Computed values

When cubic Ti4CN3 (space group Pm-3m) is calculated with DFT (PBE), the Poisson's ratio (Hill average) is 0.199, the longitudinal speed of sound in a polycrystal is 10.19 km/s, the transverse speed of sound in a polycrystal is 6.241 km/s and the elastic Debye temperature is 961.1 K. We ran r2SCAN meta-GGA on cubic K2TaSbO6 (space group Fm-3m) and found that its Poisson's ratio (Hill average) is 0.221, its longitudinal speed of sound in a polycrystal is 7.639 km/s, its transverse speed of sound in a polycrystal is 4.572 km/s and its elastic Debye temperature is 648.2 K. We ran r2SCAN meta-GGA on cubic TiPtSi (space group F-43m) (in the TiNiSi lattice) and found that its Poisson's ratio (Hill average) is 0.378, its longitudinal speed of sound in a polycrystal is 6.757 km/s, its transverse speed of sound in a polycrystal is 2.992 km/s and its elastic Debye temperature is 415.4 K. We ran DFT (PBE) on cubic sodium lanthanum titanate (space group Fm-3m) and found that its Poisson's ratio (Hill average) is 0.264, its longitudinal speed of sound in a polycrystal is 7.970 km/s, its transverse speed of sound in a polycrystal is 4.512 km/s and its elastic Debye temperature is 655.0 K. We ran r2SCAN meta-GGA on LaB6 (space group Pm-3m) and found that its Poisson's ratio (Hill average) is 0.188, its longitudinal speed of sound in a polycrystal is 8.860 km/s, its transverse speed of sound in a polycrystal is 5.495 km/s and its elastic Debye temperature is 830.9 K. Experiment gives it a Poisson's ratio of 0.2 and a Debye temperature of 404 K (298 K, from elastic constants, derived from measured elastic constants). When cubic PbMoO3 (space group Pm-3m) (in the PbBiO3 lattice) is calculated with DFT (PBEsol), the Poisson's ratio (Hill average) is 0.364. When galena (PbS) (space group Fm-3m) is calculated with RPBE, the Poisson's ratio (Hill average) is 0.253, the longitudinal speed of sound in a polycrystal is 3.512 km/s, the transverse speed of sound in a polycrystal is 2.021 km/s and the elastic Debye temperature is 220.4 K. Experimentally, it has a Poisson's ratio of 0.28 (rock salt, ultrasonic sound velocity), a longitudinal speed of sound of 3460 m/s (NaCl type), a transverse speed of sound of 1900 m/s (300 K, ultrasonic pulse-echo) and a Debye temperature of 229 K (rock salt, 300 K). When diamond (carbon) is calculated with DFT (PBEsol), the Poisson's ratio (Hill average) is 0.077, the Vickers hardness (empirical estimate) is 79.81 GPa, the longitudinal speed of sound in a polycrystal is 18.02 km/s, the transverse speed of sound in a polycrystal is 12.20 km/s and the elastic Debye temperature is 2229 K. In the lab, it shows a Poisson's ratio of 0.07 (diamond, 298 K), a Knoop hardness of 7000 kgf/mm² (diamond, 298 K), a longitudinal speed of sound of 18000 m/s (diamond), a transverse speed of sound of 12.35 km/s (295 K, Voigt-Reuss-Hill average of measured elastic constants) and a Debye temperature of 1840 K (diamond, measured at about half the Debye temperature). When cubic HfCd2 (space group Fd-3m) is calculated with DFT (PBEsol), the Poisson's ratio (Hill average) is 0.297, the longitudinal speed of sound in a polycrystal is 3.954 km/s, the transverse speed of sound in a polycrystal is 2.126 km/s and the elastic Debye temperature is 259.6 K. When zinc-blende gallium arsenide is calculated with r2SCAN meta-GGA, the Poisson's ratio (Hill average) is 0.230, the Vickers hardness (empirical estimate) is 7.200 GPa, the longitudinal speed of sound in a polycrystal is 5.073 km/s, the transverse speed of sound in a polycrystal is 3.005 km/s and the elastic Debye temperature is 349.8 K. In the lab, it shows a Poisson's ratio of 0.29 (sphalerite), a Knoop hardness of 731 kgf/mm², or 7.17 GPa (298 K), a longitudinal speed of sound of 5.24 km/s, a transverse speed of sound of 3.35 km/s (single crystal, 300 K, piezoelectrically active shear mode) and a Debye temperature of 344 K (zincblende, 300 K). When beta-germanium telluride is calculated with DFT-LDA, the Poisson's ratio (Hill average) is 0.189, the longitudinal speed of sound in a polycrystal is 4.370 km/s, the transverse speed of sound in a polycrystal is 2.706 km/s and the elastic Debye temperature is 300.0 K. When GeTe (R3m) is measured, the transverse speed of sound is 1.74 km/s (polycrystal, 300 K, resonant ultrasound). When GeTe (rhombohedral, R3m) is measured, the Poisson's ratio is 0.25 (ceramic, 300 K, derived from ultrasonic sound velocities) and the longitudinal speed of sound is 3.384 km/s (ceramic, 300 K, ultrasonic flaw detector). When GeTe (trigonal, distorted NaCl, R3m) is measured, the Debye temperature is 205 K (calorimetric, 3-D Debye fit to heat capacity, 50 K to room temperature). We ran DFT-LDA on AuCu3-type YTl3 (space group Pm-3m) and found that its Poisson's ratio (Hill average) is 0.347, its longitudinal speed of sound in a polycrystal is 2.821 km/s, its transverse speed of sound in a polycrystal is 1.366 km/s and its elastic Debye temperature is 157.0 K. We ran DFT (PBEsol) on cubic thallium bromide (space group Fm-3m) (in the TlI lattice) and found that its Poisson's ratio (Hill average) is 0.249, its longitudinal speed of sound in a polycrystal is 1.689 km/s, its transverse speed of sound in a polycrystal is 0.976 km/s and its elastic Debye temperature is 93.79 K. When unstrained TlBr (CsCl type, Pm-3m) is measured, the Poisson's ratio is 0.324 (single crystal, 293 K, Hill average of single-crystal constants, ultrasonic pulse) and the transverse speed of sound is 1.096 km/s (single crystal, 298 K, Hill average of single-crystal constants, ultrasonic pulse). When unstrained TlBr (Pm-3m) is measured, the longitudinal speed of sound is 2.13 km/s (298 K). When unstrained TlBr (cubic, Pm-3m) is measured, the Debye temperature is 116 K (single crystal). When rock-salt BaTe (space group Fm-3m) is calculated with rSCAN, the Poisson's ratio (Hill average) is 0.251, the longitudinal speed of sound in a polycrystal is 3.304 km/s, the transverse speed of sound in a polycrystal is 1.906 km/s and the elastic Debye temperature is 178.0 K. When vacancy-ordered double perovskite Cs2SnCl6 (space group Fm-3m) is calculated with DFT-LDA, the Poisson's ratio (Hill average) is 0.283, the longitudinal speed of sound in a polycrystal is 2.975 km/s, the transverse speed of sound in a polycrystal is 1.637 km/s and the elastic Debye temperature is 179.8 K. We ran r2SCAN meta-GGA on cubic Zr3InN4 (space group Pm-3m) and found that its Poisson's ratio (Hill average) is 0.274, its longitudinal speed of sound in a polycrystal is 7.167 km/s, its transverse speed of sound in a polycrystal is 3.999 km/s and its elastic Debye temperature is 573.3 K.